Computed values

crystal & space group & system & theory & remark & result & lab value \\
\hline
CaCdSi & P6$_3$/mmc, #194 & - & LDA & - & elastic stiffness c33 43.39 GPa; elastic stiffness c44 40.94 GPa; Poisson's ratio (Hill) 0.230; longitudinal sound velocity v$_l$ (polycrystalline) 4.678 km/s; v$_t$ (polycrystal) 2.772 km/s; Debye temperature derived from elastic moduli 326.9 K & - \\
LiVO3 & Cm & - & RPA@r²SCAN & doubtful: it includes the strain energy of another functional's geometry & enthalpy of formation -2.3 eV per atom & - \\
Sr$_4$Po$_3$S & Pm$\bar{3}$m, #221 & - & HSE06 & - & theoretical direct gap E$_g$,dir 2.446 eV & - \\
Fr$_5$CuO$_2$Te & P4/mmm, #123 & biaxially strained by -1% in the (110) plane & PBEsol & without LO-TO splitting & highest Γ-point phonon frequency 610 cm⁻¹ & - \\
CaWO$_4$ & I4$_1$/a, #88 & shear strain of +2.25% between the [110] and [001] directions & PET-MAD-S 1.6 (machine-learned potential) & - & lowest zone-centre optic mode frequency (negative when imaginary) 86.02 cm⁻¹ & - \\
TiHfCN & Pmm2, #25 & - & HSE06 & - & electronic DOS in a window of about ±0.2 eV centered on the Fermi energy 0.336 states/eV per atom; average Fermi velocity 4.029 10⁵ m/s & - \\
Pb4Se2STe & Cm & +2% uniaxial strain along [001] & HSE06 & - & theoretical band-gap energy 1.0 eV & - \\
NaPt$_2$Se$_3$ & R$\bar{3}$m, #166 & - & PET-OMAD-S (machine-learned potential) & - & elastic stiffness c44 8.21 GPa; Poisson's ratio (Hill) 0.312; longitudinal sound velocity v$_l$ (polycrystalline) 2.576 km/s; v$_t$ (polycrystal) 1.345 km/s; Debye temperature derived from elastic moduli 159.1 K & - \\
LaRhNiGa2 & I-4m2 & on the lattice of SrRhNiGa2 & PBEsol & - & electronic DOS in a window of about ±0.2 eV centered on the Fermi energy 0.632 states/eV per atom; ħω_p (directional average) 4.402 eV; bare in-plane plasma frequency ω$_p$,ab 3.439 eV; c-axis Drude plasma frequency 5.871 eV; bulk resistivity × MFP, directional mean 12.60 10⁻¹⁶ Ω m²; ρλ figure of merit for basal-plane transport 18.38 10⁻¹⁶ Ω m² & - \\
Cu$_2$AgB & R3m, #160 & lattice fixed to that of Pd$_2$AgB & HISS & doubtful: the k-mesh, or the interpolation on it, may be too coarse & electronic DOS in a window of about ±0.2 eV centered on the Fermi energy 0.230 states/eV per atom; average Fermi velocity 8.855 10⁵ m/s & - \\
zinc blende GaN & - & - & revPBE0 & - & theoretical band-gap energy 3.7 eV & band gap = 3.3 eV (zincblende, 0 K, direct) \\
HfPtAl & P6$_3$/mmc, #194 & - & r2SCAN & - & enthalpy of formation -1.0 eV per atom & - \\
Sc3O & P6322 & - & r2SCAN & - & a 5.638 angstrom; cell length c 5.200 angstrom; crystal density 3.500 g/cm³; mean nearest-neighbour (NN) spacing 2.245 angstrom & - \\
La$_6$Cu$_3$Ni & Amm2, #38 & under uniaxial strain of +0.5% in the [010] direction & r2SCAN & - & d$_{max}$ from Ni to its first coordination shell 3.162 angstrom; avg. transverse strain ε$_T$ -0.181 % & - \\
CdSnO$_3$ & Cmcm, #63 & lattice fixed to that of SrSnO$_3$ & PBEsol & - & lowest zone-centre optic mode frequency (negative when imaginary) 16.68 cm⁻¹ & - \\
Na$_2$ThSb$_2$ & P$\bar{3}$m1, #164 & - & PBEsol & doubtful & direction-averaged optical dielectric constant 13.12; direction-averaged n(0) 3.622 & - \\
B19 TiAu & Pmma, #51 & biaxially strained by +1.5% in the (001) plane & AM05 & - & electronic DOS in a window of about ±0.2 eV centered on the Fermi energy 1.158 states/eV per atom; average Fermi velocity 2.782 10⁵ m/s; spin polarisation near the Fermi level 11.39 %; largest single-site spin moment (m$_{max}$) 0.397 μB; strain energy E$_s$ 5.858 meV per atom; average in-plane stress (tensile positive) 3.461 GPa & unstrained TiAu (orthorhombic Pmma): ordered moment = 0.15 μB (for Ti, neutron diffraction) \\
NaLi$_2$Ag$_3$C$_6$ & R32, #155 & - & PET-OMat-S+D3(BJ) (machine-learned potential) & - & maximum zone-centre phonon frequency ω$_{max}$ of the modelled cell 1978 cm⁻¹; enthalpy of mixing ΔH$_{mix}$ from the P$\bar{6}$m2 end members LiAgC$_2$ and NaAgC$_2$ 1.350 meV per atom & - \\
ScGe$_2$NbO$_6$ & Amm2, #38 & - & PBEsol & - & theoretical direct gap E$_g$,dir 2.778 eV & - \\
baddeleyite TiO$_2$ & - & - & PBEsol+DMFT & - & maximum long-time d-shell magnetic moment in the paramagnetic phase 0.000 μB; largest instantaneous d-shell magnetic moment 1.163 μB & - \\
Ga$_7$P$_6$Sb & R3m, #160 & lattice fixed to that of In$_7$P$_6$Sb & SevenNet-l3i5 (machine-learned potential) & without LO-TO splitting & highest Γ-point phonon frequency 281 cm⁻¹ & - \\
IrPdO$_4$ & Cmmm, #65 & biaxially strained by +1.5% in the (001) plane & MS2 & - & electronic DOS in a window of about ±0.2 eV centered on the Fermi energy 0.347 states/eV per atom; spin polarisation near the Fermi level -7.14 %; largest single-site spin moment (m$_{max}$) 0.596 μB & - \\
ordered Cs$_{0.5}$K$_{0.5}$GeF$_3$ & Pm, #6 & - & r2SCAN & - & V/N 20 Å3/atom & - \\
Ba$_2$SeH$_2$ & P$\bar{3}$m1, #164 & - & LDA & - & effective mass of electrons 0.60 mₑ & - \\
V$_2$MoRh & P4/mmm, #123 & - & r2SCAN & - & crystal density 9.007 g/cm³; mean nearest-neighbour (NN) spacing 2.621 angstrom; a 4.247 angstrom; cell length c 3.074 angstrom; mean distance between the rhodium site and the 8 closest atoms 2.621 angstrom & - \\
HfPd$_2$Mn & I4/mmm, #139 & - & r2SCAN & doubtful: differences from other cells or methods may come from unequal k-meshes, smearings or other settings; without LO-TO splitting & highest Γ-point phonon frequency 208 cm⁻¹ & - \\
BaGe2 & P-3m1 & on the lattice of BaSi2 & MGGAC & - & theoretical band-gap energy 0.0 eV & unstrained BaGe2 (orthorhombic, Pnma): band gap = 1.0 eV \\
ordered HgSe$_{0.75}$Te$_{0.25}$ & R3m, #160 & - & r²SCAN+SOC & doubtful: it includes the strain energy of another functional's geometry & enthalpy of formation -0.3 eV per atom & - \\
ordered Rb$_{0.5}$K$_{0.5}$Cl & Fm$\bar{3}$m, #225 & - & LDA & without LO-TO splitting & highest Γ-point phonon frequency 149 cm⁻¹ & - \\
ordered Sc$_{0.75}$Al$_{0.25}$N & Pm$\bar{3}$m, #221 & biaxially strained by +3% in the (001) plane & rSCAN & - & theoretical direct gap E$_g$,dir 0.704 eV & - \\
ordered AgCl$_{0.75}$Br$_{0.25}$ & I$\bar{4}$2m, #121 & under uniaxial strain of +1.5% in the [001] direction & HSE06 & - & theoretical direct gap E$_g$,dir 2.628 eV & - \\
CsRbLi$_4$I$_6$ & C2/m, #12 & - & TPSS & doubtful: it includes the strain energy of another functional's geometry & enthalpy of formation -1.4 eV per atom & - \\